{"compound": "Na2HgSnSSe3", "space_group": "Cm", "method": "DFT (PBEsol)", "remark": "without LO-TO splitting", "highest-frequency Γ mode without LO–TO splitting [cm⁻¹]": 320}
{"compound": "AsSeCl", "space_group": "P3m1", "method": "HSE06+D3", "calculated energy band gap [eV]": 1.76}
{"compound": "BaSrCa2Cu", "space_group": "P4/mmm", "method": "PET-OMat-S (machine-learned potential)", "average volume per atom [Å^3/atom]": 42.1}
{"compound": "EuTi2Ir2", "space_group": "I4/mmm", "method": "r2SCAN meta-GGA", "lowest zone-center optical phonon frequency (negative if imaginary) [cm⁻¹]": 89.09}
{"compound": "TaAgGe2", "space_group": "P4/nmm", "method": "r²SCAN+SOC", "formation energy per atom [eV/atom]": 0.00}
{"compound": "Cd7S2Te5", "space_group": "R3m", "method": "Stillinger-Weber (force field)", "remark": "without LO-TO splitting", "highest-frequency Γ mode without LO–TO splitting [cm⁻¹]": 336}
{"compound": "Hf2TiN2", "space_group": "R-3m", "method": "OFR2", "formation energy per atom [eV/atom]": -1.62}
{"compound": "GaAl3BAs5", "space_group": "R3m", "system": "+1.5% biaxial strain in the (0001) plane, other dimensions held", "method": "HSE06 hybrid DFT", "calculated energy band gap [eV]": 0.85}
{"compound": "YRuIrGa2", "space_group": "I-4m2", "method": "DFT (PBEsol)", "bulk modulus B [GPa]": 140}
{"compound": "TaMo2Si6", "space_group": "C222", "method": "PBEsol+DMFT", "maximum dynamically screened moment of a d shell in the paramagnetic state [Bohr magnetons]": 0.124, "largest instantaneous d-shell magnetic moment [Bohr magnetons]": 1.697, "ratio of the quasiparticle effective mass to the band mass": 1.065}
{"compound": "CdIn2SiAsP3", "space_group": "Cm", "method": "r²SCAN+rVV10", "formation energy per atom [eV/atom]": -0.30}
{"compound": "FeAlGe", "space_group": "P4/nmm", "method": "PBEsol+DMFT", "maximum dynamically screened moment of a d shell in the paramagnetic state [Bohr magnetons]": 0.251, "largest instantaneous d-shell magnetic moment [Bohr magnetons]": 1.658, "ratio of the quasiparticle effective mass to the band mass": 1.335}
{"compound": "CdTlP3O6", "space_group": "R3", "method": "SevenNet-0 (machine-learned potential)", "bulk modulus B [GPa]": 26}
{"compound": "Hf2TaSe4Te2", "space_group": "C2/m", "method": "DFT-LDA", "remark": "doubtful", "DOS within ~0.2 eV of E_F [states/eV per atom]": 0.418}
{"compound": "SO2", "space_group": "P1", "system": "at 1 GPa", "method": "rVV10", "average volume per atom [Å^3/atom]": 16.3, "measured": "SO2 (Aea2) at ambient pressure: volume = 18.45 Å³/atom (143 K, diffraction)"}
{"compound": "Hf5Ta", "space_group": "P-62m", "method": "OFR2", "average volume per atom [Å^3/atom]": 21.1}
{"compound": "CuGeP2", "space_group": "I-42d", "method": "HSE06 hybrid DFT", "remark": "without LO-TO splitting", "highest-frequency Γ mode without LO–TO splitting [cm⁻¹]": 368}
{"compound": "Rb2TeS2", "space_group": "Cmc2_1", "method": "PET-OMat-S (machine-learned potential)", "formation energy per atom [eV/atom]": -0.81}
{"compound": "CoBiTe", "space_group": "Pmn2_1", "method": "HSEsol", "calculated energy band gap [eV]": 0.00}
{"compound": "SrSiP2", "space_group": "I-42d", "method": "PET-OMat-S (machine-learned potential)", "formation energy per atom [eV/atom]": -0.70}
{"compound": "double perovskite Ba2ScNbO6", "space_group": "Fm-3m", "method": "N12", "average volume per atom [Å^3/atom]": 13.6}
{"compound": "BaP2B2O7", "space_group": "R-3m", "method": "DD-PBE0", "calculated minimum direct energy gap [eV]": 6.935}
{"compound": "BiGaO3", "space_group": "Cm", "method": "mTASK", "calculated energy band gap [eV]": 3.76}
{"compound": "Ti4ZrCu", "space_group": "P4/mmm", "method": "r2SCAN meta-GGA", "average volume per atom [Å^3/atom]": 17.2}
{"compound": "CdZn3SeTe3", "space_group": "Amm2", "method": "TASK", "harmonic average of the effective mass of holes over crystal directions [m₀]": 0.293}
{"compound": "AlB5N6", "space_group": "P3m1", "system": "+2.25% biaxial strain in the (0001) plane, other dimensions held", "method": "revTPSS", "calculated minimum direct energy gap [eV]": 5.089}
{"compound": "TaMnIrAl", "space_group": "F-43m", "system": "-0.75% uniaxial strain along [111]", "method": "r2SCAN meta-GGA", "average volume per atom [Å^3/atom]": 14.0}
{"compound": "BaHBrCl", "space_group": "Pm", "method": "N12", "m_e* [m₀]": 0.64}
{"compound": "ZrTi2C", "space_group": "Cmmm", "method": "SevenNet-l3i5 (machine-learned potential)", "formation energy per atom [eV/atom]": -0.52}
{"compound": "Na2Tl3Br5", "space_group": "C2/m", "method": "DFT (PBEsol)", "formation energy per atom [eV/atom]": -1.19}
{"compound": "RuSF", "space_group": "P3m1", "method": "r2SCAN meta-GGA", "magnetic moment [Bohr magnetons per atom]": 0.28}
{"compound": "MoPt2", "space_group": "Immm", "method": "r²SCAN+rVV10", "calculated energy band gap [eV]": 0.00}